Calculated properties

| Crystal | Symmetry | Case | Functional | Remark | Result | experimental value |
|---|---|---|---|---|---|---|
| InAuO2 | P63/mmc | ε_[11-20] = +1.2%, uniaxial | PBEsol | - | c 12.30 Å; ρ 9.679 g/cm3; average distance from each atom to its closest neighbor 2.070 Å; shortest O–neighbor distance in the first coordination shell 2.034 Å; longest O bond length in the first coordination shell 2.190 Å; ⟨ε_⊥⟩ -0.323 % | - |
| 3R-InAgO2 | - | (10-10) biaxial strain, ε = -2.4% | PBEsol | - | c 18.36 Å; ρ 7.407 g/cm3; average distance from each atom to its closest neighbor 2.055 Å; shortest In–neighbor distance in the first coordination shell 2.150 Å; longest In bond length in the first coordination shell 2.185 Å; lattice strain Δd/d_0 of the (10-10) planes 2.405 % | unstrained InAgO2 (3-layer polytype, R-3m): a = 3.277, c = 18.887 Å (powder XRD) |
| ordered RuGe0.75Si0.25 | R3 | (11-20) biaxial strain, ε = +1% | PBE | - | c 8.416 Å; ρ 9.328 g/cm3; average distance from each atom to its closest neighbor 2.453 Å; shortest Ge–neighbor distance in the first coordination shell 2.457 Å; longest Ge bond length in the first coordination shell 3.068 Å; lattice strain Δd/d_0 of the (11-20) planes -0.691 % | - |
| TiN | P63/mmc | ε_[11-20] = +2%, uniaxial | PBEsol | - | c 10.47 Å; ρ 5.286 g/cm3; average distance from each atom to its closest neighbor 2.117 Å; shortest N–neighbor distance in the first coordination shell 2.105 Å; longest N bond length in the first coordination shell 2.168 Å; ⟨ε_⊥⟩ -0.365 % | unstrained TiN (NaCl type, Fm-3m): density 5.44 g/cm³ |
| Mo6AgS8 | R-3 | +1.5% uniaxial strain along [1-100] | PBE | - | c 10.80 Å; ρ 5.597 g/cm3; average distance from each atom to its closest neighbor 2.422 Å; shortest S–neighbor distance in the first coordination shell 2.399 Å; longest S bond length in the first coordination shell 2.484 Å; ⟨ε_⊥⟩ -0.421 % | unstrained Mo6AgS8 (rhombohedral Chevrel phase, R-3): a = 9.307, c = 10.832 Å |
| Pd2BaCSe | P4mm | (100) biaxial strain, ε = -1% | PBEsol | - | c 6.243 Å; ρ 7.857 g/cm3; average distance from each atom to its closest neighbor 2.455 Å; shortest Ba–neighbor distance in the first coordination shell 3.175 Å; longest Ba bond length in the first coordination shell 3.333 Å; lattice strain Δd/d_0 of the (100) planes 1.001 % | - |
| V6Na3N11 | P4bm | ε_[100] = -2%, uniaxial | r2SCAN | - | c 5.121 Å; ρ 3.183 g/cm3; average distance from each atom to its closest neighbor 1.898 Å; shortest N–neighbor distance in the first coordination shell 1.754 Å; longest N bond length in the first coordination shell 1.864 Å; ⟨ε_⊥⟩ 0.642 % | - |
| Nb2Zr3N5 | R-3m | - | r2SCAN | doubtful: two programs disagree under PBEsol | c 39.06 Å | - |
| InNaF4 | R-3m | - | PBEsol | doubtful | c 18.23 Å | - |
| RuTiSr2O6 | P4/mmm | (100) biaxial strain, ε = +1.2% | r2SCAN | - | c 7.962 Å; ρ 5.665 g/cm3; average distance from each atom to its closest neighbor 2.123 Å; shortest Ru–neighbor distance in the first coordination shell 1.949 Å; longest Ru bond length in the first coordination shell 2.017 Å; lattice strain Δd/d_0 of the (100) planes -0.631 % | - |
| Rb4HCl3 | P4/mmm | (100) biaxial strain, ε = -1% | PBEsol | - | c 12.70 Å; ρ 2.822 g/cm3; average distance from each atom to its closest neighbor 3.125 Å; shortest H–neighbor distance in the first coordination shell 3.046 Å; longest H bond length in the first coordination shell 3.227 Å; lattice strain Δd/d_0 of the (100) planes 0.804 % | - |
| Ni2Co3Si10 | R-3m | (11-20) biaxial strain, ε = -1.6% | PBE | - | c 45.97 Å; ρ 5.006 g/cm3; average distance from each atom to its closest neighbor 2.276 Å; shortest Co–neighbor distance in the first coordination shell 2.239 Å; longest Co bond length in the first coordination shell 2.336 Å; lattice strain Δd/d_0 of the (11-20) planes 1.241 % | - |